First-principles data

| compound | symmetry | case | experimental value | method | remark | result |
|---|---|---|---|---|---|---|
| trigonal Ti3S2Se3Te | No. 156 | - | - | rVV10 | - | density 4.715 g/cm³; mean distance to the nearest neighbour 2.543 Å; lattice constant a 3.560 Å; lattice constant c 18.36 Å; mean distance from the Ti site to its 6 nearest neighbours 2.576 Å |
| Ag2Cu3Zn | P4/mmm | - | - | LDA | - | density of states within about 0.2 eV of the Fermi level 0.286 states/eV per atom |
| tetragonal InGd2CaS | No. 123 | - | - | SevenNet-0 (machine-learned potential) | not the ground state | shear modulus (Hill average) 21.28 GPa; Young's modulus (Hill average) 57.53 GPa; elastic constant C11 144.6 GPa; elastic constant C12 37.86 GPa; elastic constant C13 27.71 GPa; elastic constant C33 113.6 GPa |
| rhombohedral In4AlAsBi4 | No. 160 | - | - | optB88-vdW | doubtful: it includes the strain energy of another functional's geometry | formation energy 0.0 eV per atom |
| Zr4RuCu | Cmmm | -1% biaxial strain in the (100) plane | - | r2SCAN | - | longest distance from Zr to its first shell of neighbours 3.271 Å; strain normal to the (100) plane 1.021 % |
| monoclinic TlNaSe2S | No. 8 | - | - | r2SCAN | - | lattice constant a 8.955 Å; lattice constant b 7.409 Å; lattice constant c 4.529 Å; density 4.871 g/cm³; mean distance to the nearest neighbour 2.570 Å; β of the conventional cell 108.8 ° |
| rock salt gallium(III) nitride | - | (110) in-plane biaxial strain of +4.5% | unstrained GaN (P63mc): volume = 11.52 Å³/atom (diffraction) | r2SCAN+D4 | - | volume 10 Å³ per atom |
| tetragonal CuSr2LiO4 | No. 123 | - | - | r2SCAN+rVV10 | - | formation energy -2.2 eV per atom |
| monoclinic Al3BNP3 | No. 8 | under 2 GPa | - | PBEsol | - | lowest optical phonon at the zone centre (negative if imaginary) 94.88 cm⁻¹ |
| In5N4As | I-4m2 | - | - | PBEsol | - | elastic constant C33 133.3 GPa; elastic constant C44 39.56 GPa; Poisson's ratio (Hill average) 0.366; Vickers hardness (empirical estimate) 4.916 GPa; longitudinal speed of sound in a polycrystal 4.808 km/s; transverse speed of sound in a polycrystal 2.211 km/s |
| monoclinic Ga6P3SbAs2 | No. 8 | - | - | PBEsol | without LO-TO splitting | highest zone-center phonon 362 cm⁻¹ |
| Mg3CdO4 | Imm2 | - | - | PBEsol | without LO-TO splitting | highest zone-center phonon 587 cm⁻¹ |